First-principles data

Task: estimate the LAK result for AlGa₃InPAs₄ (Cm).
Answer: computed band-gap energy 1.46 eV

Q: What does revPBE give for the neutral Va_Cd defect in ordered Cd₀.₇₅Hg₀.₂₅Se (P-43m) (32-atom cell, chemical potentials of the pure elements) (remark: doubtful: it includes the strain energy of another functional's geometry)?
A: The E_form is 2.36 eV.

Task: estimate the PBE+D3(BJ) result for Ga₆In₆P₉SbAs₂ (Pm) (remark: doubtful: it includes the strain energy of another functional's geometry).
Answer: E_form -0.24 eV/atom

In the lab, ZnGeN2 (Pna21) shows a band gap of 3.3 eV (approximate value).
Q: What does HSE06@PBE give for orthorhombic ZnGeN2 (Pna21)?
A: The computed Eg (direct) is 3.005 eV.

Task: estimate the DFT-PBEsol result for the Nb_Zr defect in a sheet of ordered Zr₀.₅Ti₀.₅Te₂ (16.7% Nb doping).
Answer: work function φ 4.81 eV

Task: estimate the DFT (LDA) result for the neutral Hᵢ defect in GeSi₁₁ (Pmm2) (24-atom supercell, Si-rich conditions) (remark: doubtful: it includes the strain energy of another functional's geometry).
Answer: E_form 0.97 eV

Task: estimate the DFT-PBEsol result for a sheet of Ge2SbBiSe5 (P3m1) (1 layer) (remark: doubtful).
Answer: EA 4.79 eV

Q: What does DFT-r2SCAN give for Co3Fe2Pt (Pmm2)?
A: The net magnetic moment μ is 1.91 μB per atom.

Q: What does revPBE+D3(BJ) give for the (100) surface of GaAl4P5 (Imm2) (5.8 Å film) (remark: doubtful: it includes the strain energy of another functional's geometry)?
A: The γ_surf is 1.32 J/m².

Task: estimate the DFT-PBE result for Ba4SnPbO8 (Cmmm).
Answer: V/N 17.6 Å^3/atom

Q: What does DFT-PBEsol give for the (110) surface plane of GaAgTe₂ (I-42d) (film thickness 4.4 Å)?
A: The γ_surf is 0.28 J/m².

Task: estimate the MACE-MPA-0 (machine-learned potential) result for a neutral Se vacancy (site 2 of 5) in TeSe5 (P1) (30-atom cell, Te-rich) (remark: doubtful: it relaxed to a cell whose proportions differ from the given one's by over 8%).
Answer: E_form 0.66 eV

In experiments on SnNi3 (P63/mmc), the volume is 12.89 Å³/atom (diffraction).
Task: estimate the DFT-PBEsol result for D019 SnNi₃.
Answer: V/N 12.4 Å^3/atom

Q: What does PW91 give for the (11-20) surface plane of delafossite CoPtO₂ (film thickness 8.4 Å) (remark: doubtful: it includes the strain energy of another functional's geometry)?
A: The γ_surf is 1.73 J/m².

Q: What does DFT-PBEsol give for the Sn_Ga defect in GaIn₂Sb₃ (Cm) (1 out of 5) (remark: doubtful)?
A: The energy of substitution is 0.42 eV.

Task: estimate the DFT (LDA) result for a (100) film of NiSi (about 8 Å thick, with Al for the outermost Si) (remark: doubtful).
Answer: N(E) within ~0.2 eV of EF 0.550 states/eV per atom